Na2Cd3Te4 (P-43m, cubic) (at p = 1.5 GPa) was studied in rSCAN, where its computed smallest direct gap equals 1.439 eV.

Y2ScInN4 (C2/m, monoclinic) (uniaxially strained by -2.4% along [001]) was studied in LDA, where its computed smallest direct gap equals 1.269 eV.

BaSrZr2O6 (Amm2, orthorhombic) (+3% (100) biaxial strain, out-of-plane dimension fixed) was studied in GGA-PBEsol, where its computed smallest direct gap equals 3.656 eV.

Ba3Hf2O7 (I4/mmm, tetragonal) (at p = 1.5 GPa) was studied in r2SCAN+rVV10, where its computed smallest direct gap equals 4.250 eV.

Within HSE06@PBE, cubic perovskite cesium tin fluoride is found to have a computed smallest direct gap of 2.222 eV.

Na2Bi2S3Te (Cm, monoclinic) was studied in PBEsol+D3, where its computed smallest direct gap equals 1.271 eV.

Within PBE0@PBE, ordered Ga0.75Al0.25N (Cm, monoclinic) (Cm configuration, 42% heteroatomic pairs) is found to have a computed smallest direct gap of 4.000 eV. Experiment gives Ga0.75Al0.25N (alloy, P63mc) a band gap of 3.95 eV (film, 106 nm, 300 K, spectroscopic ellipsometry).

Within HSE06@PBE, alpha-PbO2-type germanium dioxide (Pbcn, orthorhombic) is found to have a computed smallest direct gap of 3.626 eV. As measured, GeO2 (rutile, P42/mnm) has a band gap of 4.6 eV (single crystal, spectroscopic ellipsometry).

ordered Ge0.5Si0.5O2 (Cmmm, orthorhombic) (uniaxially strained by +1% along [100]) was studied in HSE, where its computed smallest direct gap equals 4.316 eV.

MgSn3Zn2O6 (Pm, monoclinic) (under biaxial strain of -1% in the (001) plane) was studied in PBE+D3(BJ), where its computed smallest direct gap equals 1.441 eV.

Within HSE, a sheet of Sn2SSe (on the lattice of Ge2SSe) is found to have a computed smallest direct gap of 1.841 eV.

Within PBE+D3, LiAgF4 (P2_1/c, monoclinic) is found to have a computed smallest direct gap of 1.660 eV.